DFT results

Formula & Space group & Functional & Atomic volume [A^3/atom] & measured \\
\hline
tetragonal SiSe2 (silicon diselenide) & #122 & DFT (PBEsol) & 25.4 & SiSe2 (Ibam): volume 28.28 Å³/atom (diffraction) \\